PBEsol gives CuBiSe2 (R-3m, no. 166) an electronic density of states near the Fermi level (within about 0.2 eV) of 0.161 states/eV per atom and an avg. Fermi velocity v_F of 4.798 10⁵ m/s. Experiment gives SrZrO3 (Pnma) a volume of 13.79 Å³/atom (diffraction). SevenNet-0 (machine-learned potential) predicts that cubic SrZrO3 (Pm-3m) has an atomic volume of 14.8 Å³/atom. LDA predicts that a two-dimensional crystal of BiSbSe3 (under an in-plane biaxial strain of +2%) has a computed minimum vertical band gap of 0.958 eV. PBEsol predicts that Cs2SiP2 (Ibam, no. 72) (-1% strain applied along the [010] axis) has an effective mass of electrons of 0.55 m_0. PBEsol gives AgAu4Pd (P-6m2, no. 187) (pressurized to 9 GPa) a unit-cell edge length a of 4.539 angstrom, a unit-cell edge length c of 5.438 angstrom, a theoretical density of 17.15 g/cm^3, a mean nearest-neighbour distance of 2.649 angstrom, a minimum first-shell distance around Pd of 2.621 angstrom and a largest Pd–ligand distance in the first coordination shell of 2.950 angstrom. mBJ gives Na2Bi2O3Se (Imm2, no. 44) a computed band-gap energy of 2.25 eV. HSE06 gives AlB3N4 (Amm2, no. 38) a computed minimum vertical band gap of 4.219 eV. PBEsol predicts that CuPt-ordered InGaAs2 (+3% (0001) biaxial strain) has an E_strained − E_unstrained of 16.61 meV per atom and a mean in-plane stress (negative in compression) of 3.404 GPa. When Fe (Im-3m) is measured, the bulk modulus is 168 GPa (293 K). EAM (force field) gives iron (Fm-3m, no. 225) a bulk modulus K of 117 GPa. PW91 gives magnesium tin nitride (R3m, no. 160) an atomic volume of 14.8 Å³/atom. SevenNet-l3i5 (machine-learned potential) predicts that 8H-zinc sulfide (+1% (0001) biaxial strain) has an E_strained − E_unstrained of 1.746 meV per atom and a mean in-plane stress (negative in compression) of 1.354 GPa. PBE gives FeCoO3 (R-3) a theoretical density of 5.743 g/cm^3, a mean nearest-neighbour distance of 1.918 angstrom, a unit-cell edge length a of 4.902 angstrom, a unit-cell edge length c of 13.57 angstrom and an average of the 6 shortest interatomic distances from the Co site of 1.919 angstrom. rev-vdW-DF2 gives CuSnO2 (Pm, no. 6) a computed band-gap energy of 0.00 eV. PBE+D3 predicts that Ga8Se7S (P3m1, no. 156) (-3.6% (0001) biaxial strain) has a hole effective mass m_h* harmonically averaged over directions of 0.327 m_0. LDA gives Cd2HgS2Se (P3m1, no. 156) a heat of formation of -0.50 eV/atom. PBEsol gives Zr2CN (C2/c, no. 15) an electronic density of states near the Fermi level (within about 0.4 eV) of 0.241 states/eV per atom and a ΔE vs. Pmmn order of -1.567 meV per atom. PBE predicts that Al3As2Sb (P3m1, no. 156) has an effective mass of electrons of 0.20 m_0. PBEsol gives InGaAl2O6 (Cm) (-3% uniaxial strain along [100], other dimensions held) a mean nearest-neighbour distance of 1.840 angstrom, a minimum first-shell distance around In of 2.089 angstrom and a largest In–ligand distance in the first coordination shell of 2.183 angstrom. PBEsol predicts that VMn2Sn (Fm-3m, no. 225) has a second-order elastic constant C12 of 161.8 GPa, a second-order elastic constant C44 of 108.7 GPa, a maximum atom-resolved spin moment of 0.739 μB, a Poisson's ratio from the Hill-averaged bulk and shear moduli of 0.307, a longitudinal sound velocity v_l (polycrystalline) of 6.188 km/s and a polycrystalline shear wave velocity of 3.268 km/s. PET-OMat-S (machine-learned potential) gives InGa3O6 (Cm, no. 8) (-3% (010) biaxial strain) an E_strained − E_unstrained of 19.21 meV per atom and a mean in-plane stress (negative in compression) of -8.699 GPa. HSE06 gives Mg2CaHgO4 (R3m) (at 5 GPa) a computed band-gap energy of 2.61 eV. PBE predicts that BaFe2S3 (Cmcm) (+1.5% uniaxial strain along [100]) (remark: doubtful) has a largest Fe–ligand distance in the first coordination shell of 2.175 angstrom and a ⟨ε_⊥⟩ of -0.404 %. PBEsol gives In2TeS (Fmmm, no. 69) (pressurized to 4 GPa) an atomic volume of 24.7 Å³/atom. PBE predicts that NbZr3O8 (R-3m, no. 166) (remark: doubtful) has an electronic density of states near the Fermi level (within about 0.4 eV) of 0.319 states/eV per atom.